When K2PdTe2 in Immm is calculated with r2SCAN+rVV10, the volume is 34.0 Å^3/atom. We ran DFT-r2SCAN on MgPd4Al3 in #229 and found that its volume is 14.5 Å^3/atom. When SnAs2S in P21/m is calculated with r2SCAN+rVV10, the volume is 24.0 Å^3/atom. When orthorhombic MgGeN2 is calculated with DFT-r2SCAN, the volume is 11.7 Å^3/atom. We ran r2SCAN+rVV10 on Li3B4N5 in Cm and found that its volume is 8.8 Å^3/atom. We ran r2SCAN+rVV10 on TeSe2O6 in P-3 and found that its volume is 15.2 Å^3/atom. We ran DFT-r2SCAN on Li3NiH in #221 and found that its volume is 11.2 Å^3/atom. When KCdF3 in #167 is calculated with vdW-DF3-opt2, the volume is 16.4 Å^3/atom. Measurements on KCdF3 (Pnma) find a volume of 16.13 Å³/atom (diffraction). We ran DFT-PBEsol on K4Li3Be3(BF4)F12 in #218 and found that its volume is 15.0 Å^3/atom. We ran r2SCAN+rVV10 on LiWO3(OH)·H2O in #4 and found that its volume is 9.2 Å^3/atom. We ran r2SCAN+rVV10 on Ag2SnBr6 in Cm and found that its volume is 28.4 Å^3/atom. We ran DFT-r2SCAN on BaPtGa in P213 and found that its volume is 27.1 Å^3/atom. When BeP2N4 in #227 is calculated with DFT-HSE06, the volume is 7.5 Å^3/atom. When CaNH in #160 is calculated with DFT-PBEsol, the volume is 11.0 Å^3/atom. When TlBa2PbO6 in #148 is calculated with DFT-PBEsol, the volume is 15.7 Å^3/atom. When ZnIn2ZrS4 in #10 is calculated with r2SCAN+rVV10, the volume is 21.9 Å^3/atom.